- La2AlCrO6 [R-3]: r²SCAN+U largest atomic moment 2.38 μB, magnetisation 0.00 T, lead of parallel spins over the best other order -5 meV per magnetic atom
- Bi12RhTa2ReO28 [P1], (011) surface: r2SCAN (remark: may be polar) surface energy 0.61 J/m²
- InGa3Sb4 [Pmn2_1]: r²SCAN+rVV10 volume 29.9 Å³ per atom
- SrLaCuSe3 [Pnma]: r²SCAN+rVV10 density 5.87 g/cm³, energy above competing phases 13 meV/atom, cohesive energy 4.90 eV/atom
- BaSr2Fe2O6 [I4/mmm]: r²SCAN+U net moment 0.00 μB per atom
- Na2YBiTe4 [P2/m], (10-1) facet: r²SCAN+rVV10 surface energy 0.41 J/m²
- W3Pd [P4/nmm], (001) facet: r2SCAN adsorption energy of whole H2O in r2SCAN -0.55 eV
- Ca5Te3 [I4/mmm]: r²SCAN+rVV10 mean surface energy of the equilibrium shape 0.42 J/m², share of the equilibrium shape on its main form of face 62 %, flatness of the equilibrium shape 1.21, elongation of the equilibrium shape 1, formation energy of a 5 nm particle -1.212 eV per atom
- LaPt2B [P4/nmm]: r2SCAN density 12.41 g/cm³, cohesive energy 6.16 eV/atom, states at Fermi level 0.296 per eV per atom
- beta-selenious anhydride: r²SCAN+rVV10 density 4.41 g/cm³, energy above competing phases -194 meV/atom, cohesive energy 3.55 eV/atom [experiment: SeO2 (selenolite, tetragonal, P42/mbc): density = 4.161 g/cm³ (299 K, X-ray diffraction)]
- CaHgMo2O8 [I-4], (101) facet: r2SCAN surface energy 0.63 J/m²
- Mg3WO6 [R-3]: HSE06 energy of formation -2.57 eV per atom
- FeAlN2 [Pna21]: r2SCAN net moment 0.00 μB per atom
- MgTa2O6 [Pbcn]: r2SCAN volume 11.2 Å³ per atom [experiment: MgTa2O6 (P42/mnm): volume = 11.38 Å³/atom (diffraction)]
- BaPt2Sn [Pmmn]: r2SCAN energy of formation -0.82 eV per atom
- Ba5In3HfNb3O18 [C2/m]: r2SCAN bulk modulus 161 GPa
- ZrGeSi [Cmcm], (001) facet: r2SCAN surface energy 1.34 J/m²
- Ga2CrTe3 [R3m]: r²SCAN+D4 (remark: the magnetic order is undecided) net moment 0.00 μB per atom
- Mg4CrN4Se [I-4], Li_Mg: r²SCAN+rVV10, against HSE06's band edges defect's acceptor level, above the valence-band top 0.67 eV, defect's deepest level, from the nearer band edge 0.67 eV, defect's classical barrier to capture 1.62 eV
- Rb4AsCl3 [P21], (010) surface: r²SCAN+rVV10 (remark: may be polar) surface energy 0.23 J/m²
- Bi2Sb2TeSe5 [P2/m]: HSE06 with spin-orbit coupling calculated band gap 0.13 eV
- VW4Ge2Si [I4/mcm], (411) facet: r2SCAN surface energy 2.32 J/m²
- Cs2Zr9C6Bi2Te2 [R-3]: r2SCAN shear modulus 27 GPa, Young's modulus 68 GPa
- Gd4NiHf2O12 [P-1], (02-1) facet: r2SCAN adsorption energy of H2O by the try's functional -0.86 eV
- Rb2Sc6S9 [P-31m]: r2SCAN energy of formation -2.10 eV per atom
- ZnSi3C2N2 [P-4m2]: G0W0 from r²SCAN (with r²SCAN's spin-orbit coupling added) calculated least direct gap by G0W0 with spin-orbit coupling 3.47 eV, calculated excess of the least direct gap over the band gap by G0W0 with spin-orbit coupling 0.14 eV
- GaAsO4 (gallium(III) arsenate) [I4_1md]: r2SCAN density 6.05 g/cm³, energy above competing phases 54 meV/atom, cohesive energy 4.44 eV/atom [experiment: GaAsO4 (hexagonal, P3121): density = 4.2 g/cm³]
- CoPd [P4/nmm], (100) surface: r2SCAN work function 4.50 eV
- Sr2BiRhO5 [Pnma]: r²SCAN+rVV10 density 7.00 g/cm³, energy above competing phases 77 meV/atom, cohesive energy 4.96 eV/atom
- La3CuO [Cmcm]: r2SCAN volume 24.4 Å³ per atom
- Lu3Ni2 [C2/m]: r2SCAN energy of formation -0.37 eV per atom
- Sc2WO6 [P321]: r2SCAN calculated band gap 3.49 eV